First-principles data

| compound | space group | system | functional | remark | result | experiment |
|---|---|---|---|---|---|---|
| Cu3Se2 | P4mm | - | PET-OMat-S (machine-learned potential) | - | V/N 17 Å3/atom | Cu3Se2 (P-421m): volume = 17.54 Å³/atom (diffraction) |
| BAlAsSb | R3m | at 4 GPa | DFT-PBEsol | - | V/N 18 Å3/atom | - |
| HfMgCu2O4 | P-3m1 | - | DFT-PBE | - | V/N 13 Å3/atom | - |
| ZrSnCa2O6 | Fm-3m | at 20 GPa | PET-MAD-S 1.6+D3(BJ) (machine-learned potential) | without LO-TO splitting | highest Γ-point phonon frequency 1030 cm⁻¹ | - |
| MgZn4O5 | I-4m2 | -4.5% biaxial strain in the (100) plane | rigid-ion Morse (force field) | - | V/N 11 Å3/atom | - |
| Al2GaInO6 | Cm | -3% uniaxial strain along [100] | DFT-PBEsol | - | calculated energy gap 2.6 eV | - |
| AlTi3O6 | R3 | - | SevenNet-l3i5 (machine-learned potential) | without LO-TO splitting | highest Γ-point phonon frequency 605 cm⁻¹ | - |
| Pt2As | P4/nmm | - | SevenNet-l3i5 (machine-learned potential) | doubtful: it relaxed to a cell whose proportions differ from the given one's by over 8%; without LO-TO splitting | highest Γ-point phonon frequency 226 cm⁻¹ | - |
| Ge5C3 | P-43m | +1% uniaxial strain along [001] | PET-OMat-S (machine-learned potential) | - | strain energy 0.874 meV atom⁻¹; tension-positive uniaxial stress 1.835 GPa | - |
| Ni8GeSi7 | Pm | -1.5% biaxial strain in the (100) plane | DFT-PBEsol | - | DOS near E_F (about ±0.4 eV) 0.263 states/eV per atom; strain energy 4.782 meV atom⁻¹; mean in-plane normal stress in the tension-positive convention -4.293 GPa | - |
| CGeSi14 | P-42m | - | DFT-PBE | - | lowest ω_opt(Γ) (< 0 if imaginary) 104.2 cm⁻¹ | - |
| In2GeSiO7 | Cm | - | PBEsol0 | - | calculated energy gap 4.6 eV | - |
| Zn6S3SeTe2 | P3m1 | -0.8% biaxial strain in the (0001) plane | DFT-PBEsol | - | strain energy 1.388 meV atom⁻¹; mean in-plane normal stress in the tension-positive convention -1.052 GPa | - |
| Ru4SiPd | P-6m2 | - | DFT-r2SCAN | - | DOS near E_F (about ±0.2 eV) 0.861 states/eV per atom; spin polarization ratio near the Fermi energy -24.61 %; highest spin magnetic moment among all atomic sites 1.084 μ_B | - |
| matlockite-type BaFCl | P4/nmm | - | DFT-PBE | without LO-TO splitting | highest Γ-point phonon frequency 269 cm⁻¹ | - |
| strontium titanate (SrTiO3) | Amm2 | +1.6% uniaxial strain along [100] | GW (G₀W₀@PBE) | doubtful: the cell may not be fully relaxed | calculated E_g^dir 3.704 eV | unstrained SrTiO3 (cubic perovskite): smallest direct gap = 3.75 eV (298 K, Gamma-Gamma) |
| monoclinic Cr3Se4 | - | - | DFT (LDA) | - | calculated energy gap 0.0 eV | - |
| HfSnSe2Te2 | - | sheet | DFT-PBE | - | DOS near E_F (about ±0.2 eV) 0.261 states/eV per atom | - |
| CuMgO2 | P-6m2 | - | DFT-PBE | - | DOS near E_F (about ±0.2 eV) 0.468 states/eV per atom; ⟨v_F⟩ 2.853 10⁵ m/s | - |
| SbBN2 | R3m | - | DFT-PBE | - | V/N 11 Å3/atom | - |
| W4S5Se3 | Cm | -0.5% uniaxial strain along [001] | GFN1-xTB (tight binding) | doubtful | effective mass of electrons 0.89 mₑ | - |
| NaCl-type indium phosphide | - | - | DFT-PBE | - | DOS near E_F (about ±0.2 eV) 0.556 states/eV per atom; ⟨v_F⟩ 7.052 10⁵ m/s; energy relative to zinc blende 242.8 meV atom⁻¹ | - |
| TaNbC2 | R-3m | - | PW91 | - | DOS near E_F (about ±0.2 eV) 0.343 states/eV per atom; ⟨v_F⟩ 7.275 10⁵ m/s | - |
| defect chalcopyrite CdGa2Te4 | I-4 | - | DFT-PBE | doubtful | static dielectric constant κ 13 | - |
| BiRbK2Cl6 | Fm-3m | at 4.5 GPa | optB88-vdW | - | V/N 32 Å3/atom | - |
| GaAlN2 | P4/mmm | - | PET-MAD-S 1.6+D3(BJ) (machine-learned potential) | without LO-TO splitting | highest Γ-point phonon frequency 666 cm⁻¹ | - |
| Zr3Si3N8 | R-3m | - | SevenNet-0 (machine-learned potential) | - | lowest ω_opt(Γ) (< 0 if imaginary) 139.3 cm⁻¹ | - |
| La2FeAlO6 | R-3 | +1.5% biaxial strain in the (0001) plane | vdW-DF-cx | - | highest spin magnetic moment among all atomic sites 3.835 μ_B | - |
| LaZrNO2 | Pmma | at 10 GPa | DFT-r2SCAN | - | unit-cell parameter a 5.888 angstrom; unit-cell edge length b 3.920 angstrom; cell length c 5.934 angstrom; theoretical density 6.696 g/cc; mean nearest-neighbour (NN) spacing 2.126 angstrom; d_min(La–first shell) 2.407 angstrom | - |
| lithium bismuthate (LiBiO3) | R-3c | - | DFT-PBE | - | effective mass of electrons 0.49 mₑ | - |
| HfTiCr2N4 | P2/m | - | DFT-r2SCAN | doubtful | net magnetization 0.5 μB per atom | - |
| HfSnS4 | P-3m1 | on the lattice of HfSnSe4 | rev-vdW-DF2 | - | K_0 12 GPa | - |